formula  space group  system  theory  remark  result  lab value
HfMo₂Ga₂  -  (100)-oriented film, thickness ≈ 10 Å, indices referred to the ordered cell, In substituted for the outermost Ga  DFT (PBEsol)  -  density of electronic states g(E) within roughly 0.2 eV on either side of the Fermi level 0.782 states/eV per atom  -
ordered Ge₀.₅Si₄.₅C  Pmm2  point defect Pb_Si (site 2 of 9), 1 out of 36  DFT (LDA)  -  density of electronic states g(E) within roughly 0.4 eV on either side of the Fermi level 0.072 states/eV per atom  -
Ta₂WV₃C₆  C2/m  neutral point defect Va_Ta, 24-site supercell  DFT (r2SCAN)  -  density of electronic states g(E) within roughly 0.4 eV on either side of the Fermi level 0.392 states/eV per atom  -
BaSr5S3I6  Cm  -  HSE06+D3  -  volume 39 Å³/atom  -
Cs2SeS2  Cmc21  neutral Cs vacancy (site 1 of 2), 40-atom cell  DFT (PBEsol)  -  calculated largest energy gap near the Fermi level 1.031 eV; calculated E_LUMO − E_HOMO 0.000 eV  -
InAl₂Sb₃ (010)  Imm2  13.3 Å thick film  DFT (LDA)  -  electron affinity 4.1 eV  -
V₂W₅ (001)  C2/m  20.6 Å thick film  HISS  -  electron work function 3.9 eV  -
ScZrP₂  R3̄m  point defect Hf_Zr, 1 out of 7  r²SCAN+SOC  doubtful: it includes the strain energy of another functional's geometry  substitutional energy 0.2 eV  -
Hf₂MoPd  Fm3̄m  neutral point defect Hf_Mo, 32-atom host supercell, chemical potentials taken from the elemental phases  DFT (PBEsol)  -  ΔE_f 1.4 eV  -
Ca6SSe3Te2  C2/m  -  DFT (PBEsol)  -  volume 27 Å³/atom  -
Y₂Pd₂Pt₄Si  C2/m  -  PET-MAD-S 1.6 (machine-learned potential)  -  shear modulus (VRH average) 46.25 GPa; Hill Young's modulus E_H 126.0 GPa; highest Γ-point phonon frequency of the simulation cell 453.9 1/cm; Poisson's ratio (Hill) 0.362; longitudinal acoustic velocity (polycrystalline average) 4.134 km/s; transverse acoustic velocity v_T in polycrystalline form 1.922 km/s  -
CdAs₂ (001)  P2₁/c  8.2 Å thick film  hybrid DFT (HSE06)  -  calculated smallest direct gap 1.054 eV  -
Rb2TlCl5  I4mm  -  r²SCANh  -  calculated energy gap 3.4 eV  -
A15 V₃Al  -  point defect In_Al, 1 out of 8  optB88-vdW  -  density of electronic states g(E) within roughly 0.4 eV on either side of the Fermi level 1.464 states/eV per atom  -
BaSrRu2Ir2O12  C2  -  DFT (r2SCAN)  doubtful  calculated energy gap 0.3 eV  -
Pd₂B  Pnnm  point defect P_B, 1 out of 8  DFT (PBEsol)  -  density of electronic states g(E) within roughly 0.4 eV on either side of the Fermi level 0.247 states/eV per atom  -
In₃B₂As₄Sb  P1  point defect S_As (site 2 of 4), 1 out of 16  DFT (r2SCAN)  -  substitutional energy -0.3 eV  -
SrRuO₃  C222₁  point defect K_Sr (10-fold site), 1 out of 8  DFT (r2SCAN)  -  cell parameter a 5.590 Å; lattice parameter b 9.635 Å; unit-cell parameter c 9.323 Å; doped-site bond distance d_avg, averaged over the 10 nearest neighbours 2.799 Å; volume change per atom -0.025 %  -
Zr₅Ga₃ (101)  I4/mcm  9.5 Å thick film  PET-OMAD-S (machine-learned potential)  -  surface formation energy 1.7 J/m^2  -
Sr₇H₁₂Cl₂  P6̄  point defect K_Sr (3-fold site), 1 out of 14  DFT (r2SCAN)  -  cell parameter a 9.996 Å; unit-cell parameter c 3.954 Å; doped-site bond distance d_avg, averaged over the 3 nearest neighbours 2.533 Å; volume change per atom 1.091 %  -
TmC₃O₆H₃  R3m  point defect S_O (3-fold site), 16.7% S doping  DFT (PBEsol)  -  density of electronic states g(E) within roughly 0.4 eV on either side of the Fermi level 0.461 states/eV per atom; degree of spin polarisation around E_F -84.49 %; net spin magnetic moment per cell 2 Bohr magnetons; maximum local spin moment 1.740 Bohr magnetons  -
chalcopyrite CuGaSe₂  -  vanadium-on-Ga substitution, 1 out of 8  DFT (PBEsol)  -  substitutional energy 0.7 eV  -
ordered Na₀.₂₅Li₀.₇₅N₃  C2/m  -  DFT (PBEsol)  doubtful: the cell isn't fully relaxed  reciprocal of the direction-averaged inverse hole effective mass 2.025 m_e; enthalpy of mixing ΔH_mix from the C2/m end members LiN₃ and NaN₃ 11.97 meV atom⁻¹  -
YMoN₃  Ama2  -  DFT (r2SCAN)  -  cell parameter a 3.741 Å; lattice parameter b 14.45 Å; unit-cell parameter c 5.405 Å  -
FeCo₂PdNi₄  P4̄m2  neutral point defect Va_Ni (next to 4 Co, 2 Fe, 4 Ni and 2 Pd), 32-atom host supercell, chemical potentials taken from the elemental phases  DFT (PBEsol)  -  ΔE_f 1.8 eV  -
HfCo₂NiSi₅  P3m1  neutral point defect Nᵢ, 36-site supercell  DFT (r2SCAN)  -  density of electronic states g(E) within roughly 0.4 eV on either side of the Fermi level 0.365 states/eV per atom  -
Mg₂PdGa₃ (101̄0)  P6₃/mmc  9.0 Å thick film  hybrid DFT (HSE06)  -  electron work function 3.9 eV  -
CoNi₂Ga₃  P4/mmm  -  DFT (PBEsol)  -  bulk modulus B 184 GPa  -
PtCu₃ (311)  Pm3̄m  5.5 Å thick film  DFT (r2SCAN)  -  calculated energy gap 0.0 eV  bulk PtCu3 (ordered L1_2, Pm-3m): band gap 0 eV (metallic, no gap)
Au4Ag3In2  C2/m  -  OFR2  -  ΔH_f -0.1 eV/atom  -
TaW3MoN5  P3m1  Cl substituting for N (site 1 of 5), 1 in 20  WC  -  density of electronic states g(E) within roughly 0.4 eV on either side of the Fermi level 0.452 states/eV per atom  -
MnBi₂Te₄  P1̄  neutral point defect Va_Mn (site 2 of 2), 28-site supercell  hybrid DFT (HSE06)  not the ground state  calculated largest energy gap near the Fermi level 0.691 eV; calculated E_LUMO − E_HOMO 0.000 eV; net spin magnetic moment per cell 13 Bohr magnetons; maximum local spin moment 4.461 Bohr magnetons  undoped MnBi2Te4 (R-3m): band gap 0.17 eV (single crystal, 30 K, infrared interband onset)